C6H2N10O10 (P21/c): theory against experiment

### Volume
| source | value | notes |
|---|---|---|
| measured | 11.84 Å³/atom | 150 K, diffraction |
| r2SCAN+rVV10 | 11.28 Å³/atom | calculated |